formula  space group  case  functional  remark  result  observed
lanthanum lutetium oxide  #62  (1 0 0) surface, t_film = 11.8 Å  DFT (PBE)  -  electron affinity 2.04 eV  -
ferroelectric LiNbO3  R3c  -  DFT (PBEsol)  -  volume 10.6 Å³/atom  volume 10.62 Å³/atom (293 K, diffraction)
barium disulfide  #63  (0 0 1) surface, t_film = 9.0 Å  PBE+D3(BJ)  -  electron affinity 2.97 eV  -
1T-stannic selenide  -  nanosheet, 1 ML  PBE+D3  -  electron affinity 5.24 eV  SnSe2 (P-3m1): electron affinity 5.18 eV (n-type)
In₂GaN₃  #44  neutral Ga vacancy, vs. pure elements, 30 atoms/cell  DFT-LDA  doubtful: it includes the strain energy of another functional's geometry  defect formation energy 7.83 eV  -
SnPtS₂Se₂  #12  nanosheet, 1 ML  vdW-DF2  -  energy of formation -0.34 eV/atom  -
barium lithium fluoride  #221  -  DFT (PBE)  -  mean electronic relative permittivity 2.588; long-wavelength refractive index (mean over directions) 1.609; birefringence (extraordinary less ordinary index) 0.000  refractive index 1.5 (at 589 nm)
KMg₂Zn₂AsO₃  #38  -  DFT-LDA  doubtful: it includes the strain energy of another functional's geometry  energy of formation -1.50 eV/atom  -
ordered Na₁.₅Li₁.₅Bi  #187  -  DFT (PBE)  -  shear modulus (Hill average) 10.67 GPa; Young's modulus (Hill average) 27.30 GPa; elastic constant C11 42.96 GPa; elastic constant C12 16.53 GPa; elastic constant C13 4.94 GPa  -
CaMg₃H₈  #71  neutral Mg vacancy (site 2 of 2), vs. pure elements, 24 atoms/cell  r²SCAN+D3(BJ)  doubtful: it includes the strain energy of another functional's geometry  defect formation energy 3.48 eV  -
indium monophosphide  -  (1 1 0) surface, t_film = 10.5 Å  GLLB-SC  -  calculated smallest direct gap 2.030 eV  bulk InP (F-43m): band gap 1.34 eV (298 K)
CsCl-type iron rhodium  -  (1 1 0) surface, t_film = 10.5 Å  DFT (PBEsol)  -  density of states within about 0.2 eV of the Fermi level 0.897 states/eV per atom; spin polarisation near the Fermi level -59.16 %; largest spin moment on one atom 3.152 μB  -
HgSb₄  #14  (0 0 1) surface, t_film = 19.1 Å  DFT (PBEsol)  -  work function 4.40 eV  -
BaAg2SnSe4  I222  neutral Ba vacancy, 32-atom cell  DFT (PBE)  -  calculated widest gap near the Fermi level 0.346 eV; calculated gap between filled and empty levels 0.000 eV  undoped BaAg2SnSe4 (I222): band gap 1.42 eV (298 K, diffuse reflectance)
niobium oxide trichloride  #113  N substitutional on O, dopant: N, 25%  DFT (PBEsol)  -  net spin moment of the cell 1 μB; largest spin moment on one atom 0.910 μB  -
Ti₂WMoS₈  #156  Cl substitutional on S (site 5 of 8), 1 of 24 replaced  PBE+D3(BJ)  -  substitution energy 1.11 eV  -